Calculations on Mg2AlB4O in R-3m with r²SCAN yield an average volume per atom of 9 Å³ per atom.
Experiment gives TeSeO4 (P1) a volume of 15.14 Å³/atom (diffraction). Calculations on TeSeO$_{4}$ in Ima2, orthorhombic with HSEsol yield an average volume per atom of 15 Å³ per atom.
With GGA-PBEsol, we obtain for VTc2Si in P4/mmm an average volume per atom of 13 Å³ per atom.
Calculations on Sc$_{2}$CoIn in P4/mmm, tetragonal with r²SCAN yield an average volume per atom of 19 Å³ per atom.
With GGA-PBEsol, we obtain for YSc2P2S in Immm an average volume per atom of 19 Å³ per atom.
Calculations on LuY(BO$_{3}$)$_{2}$ in P-1, triclinic with r2SCAN0 yield an average volume per atom of 12 Å³ per atom.
With r²SCAN, we obtain for Ta$_{2}$VWSe$_{6}$ in P6$_{3}$22, hexagonal an average volume per atom of 20 Å³ per atom.
As measured, FeNbO4 (P2/c) has a volume of 10.82 Å³/atom (diffraction). Calculations on ferric niobate in Pbcn, orthorhombic with r2SCAN+U yield an average volume per atom of 11 Å³ per atom.
Calculations on Mg$_{11}$N in P-3m1, trigonal with r²SCAN yield an average volume per atom of 21 Å³ per atom.
Calculations on ordered Hf$_{0.25}$Ti$_{0.75}$ in P6/mmm, hexagonal with r²SCAN yield an average volume per atom of 19 Å³ per atom.
With GGA-PBEsol, we obtain for Ba2Pd in P42/mnm an average volume per atom of 42 Å³ per atom.
Calculations on TlP in P212121 with r²SCAN yield an average volume per atom of 28 Å³ per atom.
Calculations on scandium orthotantalate in C2/m, monoclinic with r2SCAN0 yield an average volume per atom of 13 Å³ per atom.
With r2SCAN+rVV10, we obtain for LuGG garnet an average volume per atom of 11 Å³ per atom.
Calculations on NaLiMnBi$_{3}$ in P4/nmm, tetragonal with r2SCAN+rVV10 yield an average volume per atom of 26 Å³ per atom.
Calculations on ScIrSe$_{3}$ in Pna2$_{1}$, orthorhombic with r2SCAN+rVV10 yield an average volume per atom of 20 Å³ per atom.